First-principles data

Calculations on TlO(OH) in Pmn21 with the RPA on the volume (on r2SCAN's orbitals) yield a V<sub>RPA</sub> of 11.24 A^3/atom.
With the RPA on the volume (on PBEsol's orbitals), we obtain for NaScCl<sub>4</sub> in Pbcn a V<sub>RPA</sub> of 25.02 A^3/atom. As measured, it has a volume of 25.52 Å³/atom (diffraction).
With the RPA on the volume (on r2SCAN's orbitals), we obtain for PuNi3-type ThFe3 in R-3m a V<sub>RPA</sub> of 16.72 A^3/atom. Experiment gives it a volume of 16.27 Å³/atom (diffraction).
With the RPA on the volume (on r2SCAN's orbitals), we obtain for AlSiO3 in P-31m a V<sub>RPA</sub> of 10.83 A^3/atom.
With the RPA on the volume (on r2SCAN's orbitals), we obtain for Li<sub>2</sub>MgH<sub>4</sub> in Pbam a V<sub>RPA</sub> of 9.28 A^3/atom.
Calculations on Ti2Ag in I4/mmm with the RPA on the volume (on r2SCAN's orbitals) yield a V<sub>RPA</sub> of 17.20 A^3/atom.
Calculations on La<sub>2</sub>MgNiO<sub>6</sub> in R-3 with the RPA on the volume (on r2SCAN's orbitals) yield a V<sub>RPA</sub> of 11.44 A^3/atom.
With the RPA on the volume (on r2SCAN's orbitals), we obtain for HfTaB<sub>2</sub> in Amm2 a V<sub>RPA</sub> of 11.92 A^3/atom.
With the RPA on the volume (on r2SCAN's orbitals), we obtain for 2H-CuScO<sub>2</sub> a V<sub>RPA</sub> of 12.84 A^3/atom. As measured, it has a volume of 12.78 Å³/atom (200 K, diffraction).
With the RPA on the volume (on r2SCAN's orbitals), we obtain for Sc<sub>3</sub>Ag<sub>4</sub>Al<sub>4</sub> in Immm a V<sub>RPA</sub> of 18.34 A^3/atom.
With the RPA on the volume (on r2SCAN's orbitals), we obtain for Zn<sub>2</sub>TeS in I-42d a V<sub>RPA</sub> of 23.75 A^3/atom.
Calculations on Th<sub>2</sub>PtP<sub>2</sub> in P6<sub>3</sub>/mmc with the RPA on the volume (on r2SCAN's orbitals) yield a V<sub>RPA</sub> of 21.84 A^3/atom.
With the RPA on the volume (on r2SCAN's orbitals), we obtain for Mg<sub>2</sub>Si<sub>5</sub>N<sub>8</sub> in Cc a V<sub>RPA</sub> of 11.27 A^3/atom.
With the RPA on the volume (on r2SCAN's orbitals), we obtain for LaMgAg in P-62m a V<sub>RPA</sub> of 25.64 A^3/atom.
With the RPA on the volume (on r2SCAN's orbitals), we obtain for SiPN<sub>3</sub> in P2<sub>1</sub> a V<sub>RPA</sub> of 11.17 A^3/atom.
With the RPA on the volume (on r2SCAN's orbitals), we obtain for KAl<sub>2</sub>(PO<sub>4</sub>)<sub>2</sub>F·4H<sub>2</sub>O in Pba2 a V<sub>RPA</sub> of 9.69 A^3/atom. When it is measured, the volume is 9.66 Å³/atom (diffraction).
Calculations on beta-AgVO<sub>3</sub> in Cm with the RPA on the volume (on r2SCAN's orbitals) yield a V<sub>RPA</sub> of 12.63 A^3/atom. As measured, AgVO3 (C2/c) has a volume of 14.08 Å³/atom (diffraction).
Calculations on AlZrTaO6 in P42nm with the RPA on the volume (on r2SCAN's orbitals) yield a V<sub>RPA</sub> of 11.13 A^3/atom.
Calculations on Na3ScCl6 in P21/c with the RPA on the volume (on PBEsol's orbitals) yield a V<sub>RPA</sub> of 23.26 A^3/atom.
Calculations on rock-salt ThN with the RPA on the volume (on r2SCAN's orbitals) yield a V<sub>RPA</sub> of 17.15 A^3/atom. When it is measured, the volume is 17.01 Å³/atom (diffraction).
Calculations on K2NaAlO3 in C2/m with the RPA on the volume (on PBEsol's orbitals) yield a V<sub>RPA</sub> of 15.69 A^3/atom.
With the RPA on the volume (on r2SCAN's orbitals), we obtain for margarite-2M1 (CaAl<sub>4</sub>Si<sub>2</sub>O<sub>10</sub>(OH)<sub>2</sub>) a V<sub>RPA</sub> of 10.28 A^3/atom.
With the RPA on the volume (on PBEsol's orbitals), we obtain for NaScSnO<sub>4</sub> in Pmc2<sub>1</sub> a V<sub>RPA</sub> of 11.95 A^3/atom.
With the RPA on the volume (on r2SCAN's orbitals), we obtain for LiYS<sub>2</sub> in R-3m a V<sub>RPA</sub> of 19.98 A^3/atom.
With the RPA on the volume (on PBEsol's orbitals), we obtain for NaAgGa<sub>2</sub>O<sub>4</sub> in I-4 a V<sub>RPA</sub> of 13.34 A^3/atom.
With the RPA on the volume (on PBEsol's orbitals), we obtain for Na2La(CO3)(PO4) in P21/m a V<sub>RPA</sub> of 14.44 A^3/atom.
With the RPA on the volume (on r2SCAN's orbitals), we obtain for MgZn<sub>2</sub>P<sub>2</sub> in P-4m2 a V<sub>RPA</sub> of 19.54 A^3/atom.
With the RPA on the volume (on r2SCAN's orbitals), we obtain for triclinic Ca<sub>2</sub>P<sub>2</sub>O<sub>7</sub>·2H<sub>2</sub>O a V<sub>RPA</sub> of 11.11 A^3/atom. As measured, it has a volume of 11.17 Å³/atom (diffraction).
Calculations on Li<sub>6</sub>RhIn in Amm2 with the RPA on the volume (on r2SCAN's orbitals) yield a V<sub>RPA</sub> of 15.99 A^3/atom.
Calculations on FeCo<sub>4</sub>Al in C2/m with the RPA on the volume (on r2SCAN's orbitals) yield a V<sub>RPA</sub> of 11.64 A^3/atom.
With the RPA on the volume (on PBEsol's orbitals), we obtain for β-NaAlO<sub>2</sub> a V<sub>RPA</sub> of 12.49 A^3/atom.
Calculations on Zn<sub>2</sub>SiTe<sub>4</sub> in I-42m with the RPA on the volume (on r2SCAN's orbitals) yield a V<sub>RPA</sub> of 30.06 A^3/atom.